First-principles data

| formula | symmetry | case | theory | remark | result | experiment |
|---|---|---|---|---|---|---|
| Sn2Hg2SeTe3 | No. 156 | - | rev-vdW-DF2 | - | mean atomic volume 37 Å³/atom | - |
| Rb4IrO4 (rubidium iridium oxide) | No. 12 | - | MACE-MPA-0+D3(BJ) (machine-learned potential) | without LO-TO splitting | top zone-centre optical mode 641 cm-1 | - |
| NbMoCr2N2 (niobium molybdenum chromium nitride) | No. 99 | -1.5% (001) biaxial strain, out-of-plane dimension fixed | SevenNet-l3i5 (machine-learned potential) | - | E_strain 8.159 meV atom⁻¹; avg. in-plane stress (+ = tension) -8.099 GPa | - |
| AuBiTe (gold bismuth telluride) | No. 15 | constrained to the AuSbTe lattice | PBEsol | doubtful: it relaxed to a cell whose proportions differ from the given one's by over 8% | density of states N(E) averaged over approximately E_F ± 0.4 eV 0.356 states/eV per atom | - |
| Cd4HfSiO8 | P2/m | - | SevenNet-l3i5+D3(BJ) (machine-learned potential) | - | formation enthalpy -1.9 eV/atom | - |
| intermetallic Zr2PdMn3Al2 | No. 156 | (10-10) biaxial strain, ε = +0.8% | PBEsol+DMFT | - | maximum PM-phase persistent d-shell moment 2.852 μ_B; largest instantaneous d-electron local moment 3.175 μ_B | - |
| LuScTa2O8 (lutetium scandium tantalum oxide) | No. 3 | +1.5% (100) biaxial strain, out-of-plane dimension fixed | r2SCAN | doubtful | electron band mass 2.20 mₑ | - |
| AgBGeSe4 | I-4 | - | WC | - | mean atomic volume 24 Å³/atom | - |
| CaPb2Te3 (calcium lead telluride) | No. 71 | - | r2SCAN | - | aggregate shear-wave velocity V_S 1.913 km s⁻¹; Debye temperature from elastic wave velocities 194.6 K | - |
| Al4B2N4AsP | No. 8 | - | PET-OMat-S (machine-learned potential) | - | Debye temperature from elastic wave velocities 756.9 K | - |
| SrNb2O6 (strontium niobium oxide) | No. 162 | - | M06-SX | - | computed energy gap 6.0 eV | SrNb2O6 (P21/c): band gap = 4.18 eV (powder, UV-vis diffuse reflectance absorption edge) |
| RhCuZn4 | C2/m | - | PET-OMAD-S (machine-learned potential) | - | VRH shear modulus G 39.68 GPa; Hill Young's modulus E_H 108.2 GPa; Poisson's ratio (Hill) 0.363; v_L (polycrystal) 4.502 km s⁻¹; aggregate shear-wave velocity V_S 2.087 km s⁻¹; Debye temperature from elastic wave velocities 297.6 K | - |
| SnV2S5Te | No. 156 | (0001) biaxial strain, ε = +1.5% | r2SCAN | - | magnetic moment per atom 0.2 μ_B/atom | - |
| HgCd3Se2Te2 | No. 160 | - | PBEsol | - | mean atomic volume 31 Å³/atom | - |
| Mg4Nb2Se9 (magnesium niobium selenide) | No. 176 | - | MACE-MPA-0+D3(BJ) (machine-learned potential) | without LO-TO splitting | top zone-centre optical mode 314 cm-1 | - |
| MgPb2S2Se | No. 107 | - | SCAN | - | mean atomic volume 25 Å³/atom | - |
| CsMnRuO6 | P-31m | - | r2SCAN | - | mean atomic volume 16 Å³/atom | - |
| WNiCoCu | F-43m | - | MACE-MPA-0 (machine-learned potential) | without LO-TO splitting | top zone-centre optical mode 221 cm-1 | - |
| Y4Hf3Zr3O18 (yttrium hafnium zirconium oxide) | No. 8 | at 2.5 GPa | PBEsol | - | directionally averaged hole effective mass (harmonic mean) 1.252 mₑ | - |
| LaAuZn2Si (lanthanum gold zinc silicide) | No. 44 | +2.4% strain applied along the [100] axis | r2SCAN | - | cell parameter a 4.368 Å; lattice constant b 4.294 Å; c-axis lattice parameter 10.42 Å; ρ 8.408 g cm⁻³; ⟨d_NN⟩ 2.645 Å; minimum first-shell distance around Au 2.525 Å | - |
| Y2Sc2BiTe3 (yttrium scandium bismuth telluride) | No. 65 | - | PET-MAD-S 1.6 (machine-learned potential) | - | mean atomic volume 28 Å³/atom | - |
| PbMoF6 (lead molybdenum fluoride) | No. 148 | - | PBEsol | - | formation enthalpy -2.4 eV/atom | - |
| PtPdNi2SiGe3 | No. 6 | -2.4% strain applied along the [001] axis | r2SCAN | - | mean atomic volume 14 Å³/atom | - |
| W2AlInS8 (tungsten aluminum indium sulfide) | No. 12 | C2/m ordering, 100% unlike pairs | mBJ | - | computed energy gap 0.7 eV | - |